Computed values

Q: What does r2SCAN give for ordered In0.5GaAl0.5O3 (#146)?
A: The elastic stiffness constant C13 is 119.3 GPa, the elastic stiffness constant C33 is 333.9 GPa, the elastic stiffness constant C44 is 86.13 GPa, the polycrystalline Poisson's ratio ν (Hill average) is 0.298, the speed of sound (longitudinal, polycrystalline) is 7.459 km/s and the polycrystalline shear wave velocity is 4.004 km/s.

Q: What does r2SCAN give for a sheet of ReMoS4 (+1.6% uniaxial strain in its plane, at right angles to a shortest lattice vector)?
A: The electron work function is 4.66 eV.

Task: estimate the PET-OMat-S (machine-learned potential) result for HfNb3CN3 (Amm2).
Answer: E_form -1.09 eV per atom

Task: estimate the LDA result for ZrTiO4 (C2).
Answer: calculated bandgap energy 3.51 eV
Experiment gives ZrTiO4 (alloy, Pbcn) a band gap of 3.65 eV (diffuse reflectance at room temperature).

Q: What does PBEsol give for SrHf5 (#10)?
A: The atomic volume is 24.0 A^3/atom.

Task: estimate the MACE-MPA-0 (machine-learned potential) result for hexagonal Mg2Ni (P6222) (-0.75% biaxial strain in the (10-10) plane).
Answer: atomic volume 17.2 A^3/atom
In the lab, unstrained Mg2Ni (P6222) shows a volume of 17.25 Å³/atom (diffraction).

Q: What does r2SCAN give for Mg4As2Se (#187)?
A: The reciprocal of the direction-averaged inverse hole effective mass is 0.530 m₀.

Q: What does CHGNet 0.3.0 (machine-learned potential) give for wurtzite mercury telluride (remark: without LO-TO splitting)?
A: The top zone-centre optical mode is 75 cm-1.
In the lab, HgTe (zinc blende, F-43m) shows a highest zone-centre phonon of 116 cm⁻¹ (film, 1.5 K, resonant Raman scattering).

Task: estimate the PBEsol result for MnCrB7C (Pm).
Answer: net magnetic moment μ 0.05 μB per atom

Q: What does r2SCANh give for MoSSe (P3m1)?
A: The calculated bandgap energy is 0.89 eV.
Measurements on MoSSe (P3m1) find an optical gap of 1.68 eV (film, 1 layer, photoluminescence).

Task: estimate the PBE result for ordered InSb0.5As0.5 (#160).
Answer: density 5.358 g/cm3, mean NN distance 2.742 Å, cell length a 4.540 Å, lattice parameter c 44.42 Å and mean distance between the antimony site and the 4 closest atoms 2.834 Å

Task: estimate the LDA result for BiPS4 (bismuth thiophosphate) (#82) (remark: doubtful).
Answer: ε∞ (isotropic average) 11.98 and long-wavelength index of refraction (isotropic average) 3.461

Q: What does PBEsol give for Mg3ZnO4 (P4/mmm) (remark: doubtful: it includes the strain energy of another functional's geometry)?
A: The energy relative to the Cmmm phase is 0.38 meV/atom.

Task: estimate the PBE result for TaOS (#65) (at 2 GPa).
Answer: D(E) averaged from about 0.2 eV below to about 0.2 eV above EF 0.500 states/eV per atom

Task: estimate the PBE+D3(BJ) result for W2MoReSe8 (P3m1) (at 6 GPa).
Answer: D(E) averaged from about 0.4 eV below to about 0.4 eV above EF 0.240 states/eV per atom and highest spin moment of any atom 0.000 Bohr magnetons

Q: What does PBE give for ordered Ge0.875Si0.125 (#156) (+3% biaxial strain in the (0001) plane)?
A: The atomic volume is 24.5 A^3/atom.

Q: What does PBE give for V4Co7Ge6 (Im-3m)?
A: The calculated lowest unoccupied minus highest occupied band energy on the Brillouin-zone sampling grid (can exceed the band gap, 0 if smaller than 0.1 eV) is 0.00 eV.

Task: estimate the r2SCAN result for AgCu2Al (#216) (at 6 GPa).
Answer: D(E) averaged from about 0.2 eV below to about 0.2 eV above EF 0.251 states/eV per atom and ⟨vF⟩ 13.05 10⁵ m/s

Q: What does B3PW91 give for rock-salt KCl (Fm-3m)?
A: The calculated Eg (direct) is 6.932 eV.
When it is measured, the band gap is 8.5 eV.

Task: estimate the PBE result for Co3PdSi4 (R3).
Answer: D(E) averaged from about 0.2 eV below to about 0.2 eV above EF 0.431 states/eV per atom

Task: estimate the LDA result for Fe2PBr (#99) (spins ferromagnetic).
Answer: D(E) averaged from about 0.4 eV below to about 0.4 eV above EF 0.794 states/eV per atom, near-EF spin polarization -24.30 % and highest spin moment of any atom 2.075 Bohr magnetons

Q: What does SevenNet-l3i5 (machine-learned potential) give for ScY2AlO6 (R3)?
A: The elastic stiffness constant C44 is 69.81 GPa, the polycrystalline Poisson's ratio ν (Hill average) is 0.309, the speed of sound (longitudinal, polycrystalline) is 7.331 km/s, the polycrystalline shear wave velocity is 3.854 km/s and the θD^el is 553.5 K.

Q: What does r2SCAN+rVV10 give for ordered InP0.4As0.6 (#44) (remark: doubtful: it includes the strain energy of another functional's geometry)?
A: The E_form is -0.35 eV per atom.

Task: estimate the rSCAN result for CdCo6Ge6 (#191) (remark: doubtful: it includes the strain energy of another functional's geometry).
Answer: E_form 0.01 eV per atom